DFT results

As measured, ZnAs (Pbca) has a band gap of 0.9 eV (diffuse reflectance). We ran HSE06 on ZnAs (space group Pbca) and found that its computed minimum direct energy gap is 1.39 eV and its computed band-gap energy (incl. SOC) is 0.90 eV.

When Ca₄FeAl₅Si₆O₂₄(OH)₂ (space group No. 6) is calculated with r2SCAN+U, the computed minimum direct energy gap is 2.79 eV.